According to r2SCAN, intermetallic PdSn₃ in Cmce, No. 64 (-0.5% biaxial strain in the (001) plane) has a volume of 23 Å³ per atom. As measured, unstrained PdSn3 (Cmce) has a volume of 22.60 Å³/atom (diffraction).